Calculated properties

[HSE06 with spin-orbit coupling] AcCuCl4 (actinium copper chloride) in I41/a: calculated band gap = 4.50 eV
[GW (G₀W₀@r2SCAN)] DyVO4 in I41/amd (remark: 4f levels left out): calculated band gap = 5.20 eV [measured: band gap = 3.72 eV (powder, diffuse reflectance)]
[hybrid DFT (HSE06)] KCuHgS2 in I-4m2: calculated band gap = 1.44 eV
[DFT (r2SCAN)] Eu3Ag2 in P4/mbm: calculated band gap = 0.00 eV
[HSEsol] Na2CdAl2Te5 (sodium cadmium aluminum telluride) in C2: calculated band gap = 2.55 eV
[DFT (r2SCAN)] LiPF6 in R3: calculated band gap = 9.13 eV
[hybrid DFT (HSE06)] RbLi3GeO4 in P-1: calculated band gap = 5.53 eV
[DFT (r2SCAN)] SrNb2V2O11 in R-3m: calculated band gap = 2.62 eV [measured: SrNb2V2O11 (Cm): band gap = 2.01 eV (powder, UV-vis diffuse reflectance)]
[DFT-PBE] Re-Os compound ReOs in Pmma: calculated band gap = 0.00 eV
[hybrid DFT (HSE06)] KLiS2O7 in P2: calculated band gap = 6.96 eV
[hybrid DFT (HSE06)] W-Fe-Sn compound WFeSn in F-43m: calculated band gap = 0.87 eV
[r2SCAN+rVV10] MgFeBr4 (magnesium iron bromide) in R-3m: calculated band gap = 0.84 eV
[r2SCAN+rVV10] Na2GeBr4 in Cmmm: calculated band gap = 3.04 eV
[DFT (r2SCAN)] Li4Ta2S7 in C2/m: calculated band gap = 0.00 eV
[hybrid DFT (HSE06)] Ac2MgS4 (actinium magnesium sulfide) in I-42d: calculated band gap = 3.02 eV
[hybrid DFT (HSE06)] LuAlO3 (lutetium aluminum oxide) in Imma: calculated band gap = 6.25 eV
[hybrid DFT (HSE06)] MgFe2SnS6 in P-3m1: calculated band gap = 1.36 eV
[DFT (r2SCAN)] Ba2SrWO6 (barium strontium tungsten oxide) in R3: calculated band gap = 3.71 eV
[hybrid DFT (HSE06)] RbTlAu2I4 (rubidium thallium gold iodide) in P2/m: calculated band gap = 2.32 eV
[r2SCAN+U] KCuMnO4 (potassium copper manganese oxide) in P21/m: calculated band gap = 1.16 eV
[GW (G₀W₀@HSE06)] K2AgBi in Cmcm, start: HSE06: calculated band gap = 1.81 eV
[hybrid DFT (HSE06)] LiYSe2 in R-3m: calculated band gap = 2.37 eV
[DFT (r2SCAN)] LuCd2F7 (lutetium cadmium fluoride) in Aem2: calculated band gap = 4.38 eV
[hybrid DFT (HSE06)] Na2Cu8Se5 (sodium copper selenide) in I4/mmm: calculated band gap = 0.34 eV